Formula; Symmetry; System; Method; Remark; Result; expt.
hcp elemental cadmium; P6_3/mmc; -; RPBE+D3; doubtful; density of states N(E) averaged over approximately E_F ± 0.2 eV 0.294 states/eV per atom; -
CaPtO2; R-3m; -; PBEsol; -; "density of states N(E) averaged over approximately E_F ± 0.2 eV 1.480 states/eV per atom; ħω_p (directional average) 4.235 eV; intraband plasma frequency ω_p (E ∥ ab) 4.420 eV; intraband plasma energy for polarisation parallel to the c axis 3.837 eV; orientationally averaged ρλ figure of merit 8.893 10⁻¹⁶ Ω m²; ρλ figure of merit for basal-plane transport 10.34 10⁻¹⁶ Ω m²"; -
1T-niobium(IV) telluride; P-3m1; -; PBEsol; -; "density of states N(E) averaged over approximately E_F ± 0.2 eV 0.655 states/eV per atom; arithmetic mean of the Voigt and Reuss shear moduli 30.00 GPa; aggregate Young's modulus Y (VRH) 72.23 GPa; elastic stiffness coefficient c11 121.5 GPa; elastic stiffness coefficient c12 26.41 GPa; elastic stiffness coefficient c13 20.98 GPa"; -
CdI2-type palladium ditelluride; -; -; r2SCAN; -; "density of states N(E) averaged over approximately E_F ± 0.2 eV 0.454 states/eV per atom; avg. Fermi velocity v_F 6.499 10⁵ m/s; ħω_p (directional average) 5.331 eV; intraband plasma frequency ω_p (E ∥ ab) 5.479 eV; intraband plasma energy for polarisation parallel to the c axis 5.024 eV; orientationally averaged ρλ figure of merit 13.97 10⁻¹⁶ Ω m²"; plasma energy = 4.5 eV (roughly, in the basal plane, at a low temperature, from the optical conductivity's spectral weight, on a single crystal)
Zn2SrSb2; P-3m1; +4.5% biaxial strain in the (0001) plane; WC; doubtful; density of states N(E) averaged over approximately E_F ± 0.2 eV 0.086 states/eV per atom; -
BaGa2H2; P-3m1; -; PBEsol; -; density of states N(E) averaged over approximately E_F ± 0.2 eV 0.053 states/eV per atom; -
B32 GaLi; -; -; vdW-DF2; doubtful; density of states N(E) averaged over approximately E_F ± 0.2 eV 0.171 states/eV per atom; -
BP; Fm-3m; -; PBEsol; -; "density of states N(E) averaged over approximately E_F ± 0.2 eV 0.375 states/eV per atom; avg. Fermi velocity v_F 10.92 10⁵ m/s; E − E_ZB 983.0 meV atom⁻¹"; -
bcc elemental tantalum; -; +3% biaxial strain in the (001) plane, other dimensions held; optB88-vdW; -; "density of states N(E) averaged over approximately E_F ± 0.2 eV 1.463 states/eV per atom; avg. Fermi velocity v_F 5.524 10⁵ m/s; ħω_p (directional average) 8.407 eV; intraband plasma frequency ω_p (E ∥ ab) 8.303 eV; intraband plasma energy for polarisation parallel to the c axis 8.612 eV; orientationally averaged ρλ figure of merit 4.405 10⁻¹⁶ Ω m²"; unstrained Ta (Im-3m): plasma energy = 7.2 eV (295 K, Drude fit)
InSnAu2; P3m1; -; LDA; doubtful; density of states N(E) averaged over approximately E_F ± 0.2 eV 0.364 states/eV per atom; -
fcc Ca; Fm-3m; -; PBE; -; "density of states N(E) averaged over approximately E_F ± 0.2 eV 1.201 states/eV per atom; avg. Fermi velocity v_F 4.123 10⁵ m/s; ħω_p (directional average) 4.529 eV; orientationally averaged ρλ figure of merit 11.22 10⁻¹⁶ Ω m²"; -
cubic Laves phase Ir2Sr; -; -; LDA; -; density of states N(E) averaged over approximately E_F ± 0.2 eV 1.049 states/eV per atom; -